Simulation summary

Calculations on vanadium iron nitride (VFeN₂) (P4̄m2) (under uniaxial strain of -2% in the [100] direction) with GGA-PBEsol yield a unit cell dimension c of 4.243 angstrom, a ρ_calc of 5.721 g/cm³, an average nearest-neighbor distance ⟨dNN⟩ of 1.841 angstrom, a minimum first-shell distance around N of 1.828 angstrom, a maximum distance from N to its first-shell neighbors of 1.875 angstrom and a mean transverse normal strain of 0.801 %.

Calculations on ordered GaTe₀.₅Se₀.₅ (R3̄m) (-2% (112̄0) biaxial strain) with GGA-PBEsol yield a unit cell dimension c of 19.14 angstrom, a ρ_calc of 6.611 g/cm³, an average nearest-neighbor distance ⟨dNN⟩ of 2.722 angstrom, a minimum first-shell distance around Te of 2.820 angstrom, a maximum distance from Te to its first-shell neighbors of 2.865 angstrom and a (112̄0) out-of-plane strain of 1.963 %.

Calculations on ZnMn3Te4 (P-3m1) with GGA-PBE (remark: doubtful) yield a unit cell dimension c of 12.01 angstrom.

Calculations on intermetallic Fe₆PtPd₅ (P4/mmm) (under uniaxial strain of -1.6% in the [100] direction) with GGA-PBE yield a unit cell dimension c of 22.82 angstrom, a ρ_calc of 10.70 g/cm³, an average nearest-neighbor distance ⟨dNN⟩ of 2.665 angstrom, a minimum first-shell distance around Pt of 2.665 angstrom, a maximum distance from Pt to its first-shell neighbors of 2.709 angstrom and a mean transverse normal strain of 0.395 %.

With rev-vdW-DF2, we obtain for tungsten chromium telluride (WCrTe₄) (P6̄m2) (-2.4% (0001) biaxial strain) (remark: doubtful: the cells may be in different spin or electronic states, so their differences needn't come from the stated change) a unit cell dimension c of 13.95 angstrom, a ρ_calc of 8.400 g/cm³, an average nearest-neighbor distance ⟨dNN⟩ of 2.684 angstrom, a minimum first-shell distance around W of 2.732 angstrom, a maximum distance from W to its first-shell neighbors of 2.732 angstrom and a (0001) out-of-plane strain of 1.075 %.

Calculations on shcherbinaite (V₂O₅) with PBE+D3(BJ) (remark: doubtful) yield a unit cell dimension c of 4.357 angstrom. As measured, it has a = 3.545, b = 11.498, c = 4.345 Å (diffraction, on the paper's own axes).

With GGA-PBE, we obtain for LiCo3Fe3Ge4 (R3m) (+0.5% biaxial strain in the (11-20) plane) a unit cell dimension c of 19.21 angstrom, a ρ_calc of 7.637 g/cm³, an average nearest-neighbor distance ⟨dNN⟩ of 2.425 angstrom, a minimum first-shell distance around Ge of 2.398 angstrom, a maximum distance from Ge to its first-shell neighbors of 2.572 angstrom and a (112̄0) out-of-plane strain of -0.339 %.

With r²SCAN, we obtain for intermetallic TiAl (P4/nmm) (under uniaxial strain of -0.5% in the [100] direction) a unit cell dimension c of 8.169 angstrom, a ρ_calc of 3.816 g/cm³, an average nearest-neighbor distance ⟨dNN⟩ of 2.817 angstrom, a minimum first-shell distance around Al of 2.817 angstrom, a maximum distance from Al to its first-shell neighbors of 2.839 angstrom and a mean transverse normal strain of 0.129 %. In experiments on unstrained TiAl (P4/mmm), the density is 3.9 g/cm³.